Simulation summary

GGA-PBE run on tantalum arsenide TaAs in I41md, +1.6% equibiaxial strain in (001) (remark: without LO-TO splitting) finished: highest phonon wavenumber at q = 0 (without LO–TO splitting) = 249 cm⁻¹; vs measured: TaAs (I41md): highest zone-centre phonon = 261 cm⁻¹ (at room temperature, by polarised Raman scattering, on a single crystal)
SevenNet-0 (machine-learned potential) run on ZrTi3O8 in P-4m2, at 16 GPa finished: V/N = 11.5 Å³/atom
revPBE run on titanium tungsten oxide TiWO5 in I4mm (remark: doubtful) finished: hole conductivity effective mass (directional harmonic mean) = 1.484 m0
MACE-MPA-0 (machine-learned potential) run on GeSi2 in P-3m1, +3.6% biaxial strain in the (0001) plane, other dimensions held finished: lowest optical-branch frequency at the BZ center (negative for an imaginary mode) = 80.60 cm⁻¹
GGA-PBEsol run on cubic perovskite RbVF3 finished: unit-cell edge length a = 4.135 Å, ρ_calc = 4.541 g cm⁻³, mean nearest-neighbor separation = 2.239 Å; vs measured: a = 4.182 Å (cubic perovskite)
r²SCAN run on indium scandium aluminum nitride In2ScAlN4 in Cm finished: conduction-band effective mass = 0.21 m0
GGA-PBEsol run on Bi3Sb in Pm (remark: doubtful) finished: Voigt–Reuss–Hill shear modulus = 14.14 GPa, Young's modulus (Voigt–Reuss–Hill average) = 37.80 GPa, νH = 0.337, vL (polycrystal) = 2.488 km s⁻¹, transverse acoustic velocity vT in polycrystalline form = 1.234 km s⁻¹, Debye temperature from elastic wave velocities = 128.0 K
r²SCAN run on SiO2 in Imma, -0.8% equibiaxial strain in (100) (remark: doubtful) finished: hole conductivity effective mass (directional harmonic mean) = 1.868 m0
HSE run on NbOI2, sheet finished: calculated Eg (direct) = 1.975 eV
GGA-PBEsol run on calcium chloride CaCl2, 2D form finished: conduction-band effective mass = 0.95 m0
PET-OMat-S (machine-learned potential) run on lanthanum nickel germanide LaNi2Ge2 in I4/mmm, uniaxial strain ∥ [001]: +1% finished: V/N = 17.6 Å³/atom
WC run on lithium vanadium selenide Li2VSe2 in P-4m2 finished: net magnetization = 0.60 μB/atom